First-principles data

Formula	Symmetry	Theory	Bulk modulus [GPa]	observed
SrCO3	Ama2	GGA-PBEsol	45	SrCO3 (Pnma): bulk modulus = 64 GPa (Brillouin scattering)
vanadium nickel silicide (VNi6Si)	P4/mmm, No. 123	GGA-PBEsol	241	-